[r²SCAN] In2Al3P2As3 (space group R3m), at 2 GPa: computed band-gap energy = 1.19 eV
[PBE+U] SrNi2Ge2O8 (space group P-3c1): ΔEf = -1.81 eV atom⁻¹
[rVV10] MoHfS4 (space group P-6m2): DOS near EF (about ±0.2 eV) = 0.221 states/eV per atom, Hill shear modulus = 22.98 GPa, VRH Young's modulus = 59.80 GPa, elastic stiffness constant C11 = 159.9 GPa, elastic stiffness constant C12 = 63.34 GPa, elastic stiffness constant C13 = 10.96 GPa
[DFT-LDA] wurtzite mercury selenide (space group P6_3mc): V/N = 28.2 Å^3/atom [experiment: HgSe (F-43m): volume 27.98 Å³/atom (diffraction)]
[DFT-LDA] HfTiTa2Nb2C6 (space group P3m1): DOS near EF (about ±0.4 eV) = 0.304 states/eV per atom
[r2SCAN+rVV10] BAs (boron arsenide) (space group P6_3/mmc) (remark: without LO-TO splitting): highest optical phonon frequency at Γ = 839 1/cm [experiment: BAs (zinc blende, F-43m): highest zone-centre phonon 698 cm⁻¹ (single crystal, 294 K, Raman spectroscopy)]
[revPBE] Pb2ZrHfO6 (space group Cm) (remark: doubtful: it includes the strain energy of another functional's geometry): ΔEf = -2.35 eV atom⁻¹
[PET-OMat-S+D3(BJ) (machine-learned potential)] CuAu-ordered Ga2PAs, uniaxial [001] strain of +1%: V/N = 21.6 Å^3/atom
[SevenNet-l3i5 (machine-learned potential)] RbLaTi2S6 (space group P4/mmm): V/N = 22.2 Å^3/atom
[GGA-PBE] MnFe3 (space group Pmm2): V/N = 10.4 Å^3/atom
[LDA (VWN)] Mo2SSe3 (space group P3m1), +3% equibiaxial strain in (0001): computed band-gap energy = 0.33 eV
[MACE-MPA-0 (machine-learned potential)] ScCu2AlO4 (space group P-3m1): compression modulus = 136 GPa
[PBE0@PBE] low quartz (silica): computed band-gap energy = 8.29 eV [experiment: band gap 9.0 eV (quartz, approximate)]
[DFT-LDA] rock-salt yttrium antimonide: DOS near EF (about ±0.2 eV) = 0.147 states/eV per atom, Hill shear modulus = 41.14 GPa, VRH Young's modulus = 103.7 GPa, elastic stiffness constant C11 = 180.2 GPa, elastic stiffness constant C12 = 18.07 GPa, elastic stiffness constant C44 = 25.16 GPa
[GW (G₀W₀@PBE)] β-silicon carbide: computed band-gap energy = 2.15 eV [experiment: band gap 2.39 eV (cubic, 300 K)]
[r²SCAN] ScInN2 (space group P-3m1): computed band-gap energy = 1.11 eV